Calculated properties

SCAN predicts that CaMoF6 in Fm-3m has a magnetic moment of 0.2 Bohr magnetons per atom.
GGA-PBEsol gives PdCo2Pt5Ni2 in P2/m a ΔEf of -0.1 eV atom⁻¹.
vdW-DF-cx gives Zr4Ta2SiC4 in C2/m (at 8 GPa) a calculated energy band gap of 0.0 eV.
WC gives NaBiSTe in R3m (remark: doubtful) a harmonic mean of the directional hole effective masses of 0.626 m0.
r2SCAN meta-GGA gives Cr4Al11 in P-1 a DOS near EF (about ±0.4 eV) of 0.367 states/eV per atom, a spin polarization near EF of -51.34 % and a highest spin moment of any atom of 2.201 μB.
GW (G₀W₀@r2SCAN) gives CTe2 in Pbcn (-1.6% biaxial strain in the (001) plane) a calculated energy band gap of 2.1 eV.
HISS predicts that Hf9Ni11 in I4/m has a calculated energy band gap of 0.0 eV.
r2SCAN meta-GGA gives CN in Pnnm (at 4 GPa) a harmonic mean of the directional hole effective masses of 0.618 m0.
DFT-LDA gives Hg3ZnS2Te2 in P3m1 a ΔEf of -0.3 eV atom⁻¹.
MS2 gives AgSnTlS3 in Cmcm (+0.8% biaxial strain in the (001) plane) a calculated smallest direct gap of 0.611 eV.
DFT-LDA predicts that Zn3STe2 in P3m1 has a cell volume per atom of 25 Å^3/atom.
r2SCAN meta-GGA gives Zr3CrIn2C2 in P3m1 a DOS near EF (about ±0.2 eV) of 0.259 states/eV per atom, a spin polarization near EF of 2.41 %, an arithmetic mean of the Voigt and Reuss shear moduli of 86.58 GPa, a polycrystalline Young's modulus (Hill) of 210.2 GPa, an elastic stiffness coefficient c11 of 257.7 GPa and an elastic stiffness coefficient c12 of 63.85 GPa.
HSE06 hybrid DFT predicts that Ta5WRu4 in P4/mmm has a lowest Γ-point phonon frequency excluding acoustic modes (imaginary reported as negative) of 52.23 cm^-1.
r2SCAN meta-GGA gives KRb2Ag3BiSb in R3m (remark: without LO-TO splitting) a highest phonon wavenumber at q = 0 (without LO–TO splitting) of 186 cm^-1.
RPA@r2SCAN gives zinc-blende SnTe an E − E(NiAs-type) of 331.4 meV atom⁻¹.
MACE-MPA-0 (machine-learned potential) predicts that SnCd3SSe3 in I4mm has an arithmetic mean of the Voigt and Reuss shear moduli of 24.33 GPa, a polycrystalline Young's modulus (Hill) of 63.58 GPa, an elastic stiffness coefficient c11 of 93.06 GPa, an elastic stiffness coefficient c12 of 31.54 GPa, an elastic stiffness coefficient c13 of 35.52 GPa and an elastic stiffness coefficient c33 of 103.8 GPa.
Measurements on unstrained VPd3 (I4/mmm) find a volume of 14.34 Å³/atom (diffraction). GGA-PBEsol gives L12 VPd3 (+3% uniaxial strain along [001]) a cell volume per atom of 14 Å^3/atom.
DD-r2SCANH predicts that Mg2La3YO8 in Amm2 has a strong-absorption onset (α = 10 μm⁻¹) of 6.725 eV, a spectral reflectance at 589 nm of 12.04 %, an index of refraction at 589 nm of 2.063, an optical constant k at λ = 589 nm of 0.000, an index of refraction at 193 nm of 2.688 and an optical constant k at λ = 193 nm of 0.036.
BEEF-vdW gives Ta3TiW2C3 in P3m1 a ΔEf of -0.5 eV atom⁻¹.
Measurements on C6H4Br2O2Se (Pc) at ambient pressure find a volume of 13.96 Å³/atom (120 K, diffraction). HSE06+D3(BJ) predicts that C6H4Br2O2Se in Pc (at 2 GPa) has a cell volume per atom of 12 Å^3/atom.
r2SCAN meta-GGA predicts that InGaBi2 in I-42d (+1.2% biaxial strain in the (001) plane) has a cell parameter a of 6.643 angstrom, a c lattice constant of 12.88 angstrom, a theoretical density of 7.040 g cm⁻³, a ⟨dNN⟩ of 2.808 angstrom, a minimum first-shell coordination distance d_min of Ga of 2.767 angstrom and a longest Ga–neighbour distance in the first coordination sphere of 2.767 angstrom.
HSE06 hybrid DFT gives Al2SSe2 in I41md (at 4 GPa) a calculated smallest direct gap of 3.235 eV and a harmonic mean of the directional hole effective masses of 0.438 m0.
PBEsol+DMFT predicts that ZrNi2As2 in I4/mmm (on the lattice of ZrNi2P2) has a long-time d-shell moment in the paramagnet (maximum over sites) of 0.030 μB, a largest instantaneous d-shell magnetic moment of 0.923 μB and a mass enhancement factor of 1.063.
PBEsol+SOC predicts that W2Ru7Ni in P3m1 has a DOS near EF (about ±0.2 eV) of 0.907 states/eV per atom.